Calculated properties

| compound | symmetry | case | theory | result | expt. |
|---|---|---|---|---|---|
| SrCaFeN2 | C2/m | uniaxial [100] strain of -0.75% | MS2 | largest spin moment on one atom 2.661 μB | - |
| C12H12Br2Cl2CuN2 | P-1 | (001) in-plane biaxial strain of +3% | DFT-LDA | largest spin moment on one atom 0.437 μB | - |
| manganese selenide | P-3m1 | +2% (0001) biaxial strain, out-of-plane dimension fixed | LDA+U | largest spin moment on one atom 4.352 μB | - |
| BaLuFe2O5 | P4/mmm | - | HSE | largest spin moment on one atom 3.989 μB | - |
| Pb2NiF6 | P-3m1 | on the lattice of Ba2NiF6 | PBEsol+U | largest spin moment on one atom 1.761 μB | - |
| TiMnO4 | P2_1/c | - | TPSS | largest spin moment on one atom 2.569 μB | - |
| Mn2GeCl6 | C2/m | uudd state | r2SCAN+rVV10 | largest spin moment on one atom 4.437 μB; energy relative to the parallel start -1.992 meV per Mn atom | - |
| Fe2TlTe3 | Cmcm | uudd state | HSE | largest spin moment on one atom 2.958 μB | - |
| KCrO2 | C2/m | - | GGA-PBEsol | largest spin moment on one atom 2.708 μB | - |
| Ti2ZrMoSe8 | C2/m | +3% (100) biaxial strain, out-of-plane dimension fixed | HISS | largest spin moment on one atom 1.997 μB | - |
| In2MnSn2S6 | C2/m | - | HSE | largest spin moment on one atom 4.450 μB | - |
| BiCrCl6 | C2 | ↑↑↓ | r2SCAN+rVV10 | largest spin moment on one atom 2.687 μB; energy relative to the parallel start -1.419 meV per Cr atom | - |
| Ba2UNiO6 | Fm-3m | - | PBEsol+U | largest spin moment on one atom 1.439 μB | - |
| La2NiGaO6 | C2/m | spins alternating (010) planes | GGA-PBEsol | largest spin moment on one atom 0.648 μB; energy relative to the ferromagnetic start 12.95 meV per Ni atom | - |
| MnGa2Se4 | I-4 | -0.5% uniaxial strain along [001] | HSE | largest spin moment on one atom 4.494 μB; median energy of the optical transitions 6.358 eV; energy relative to the unstrained cell 0.056 meV/atom; uniaxial stress, positive in tension -0.156 GPa | unstrained MnGa2Se4 (I-4): ordered moment = 4.8 μB (for Mn, neutron powder diffraction at 4.2 and 3 K) |
| Li4CoSn2S7 | C2 | - | PBEsol+SOC | largest spin moment on one atom 2.260 μB; largest orbital moment on one atom, in size 0.163 μB | - |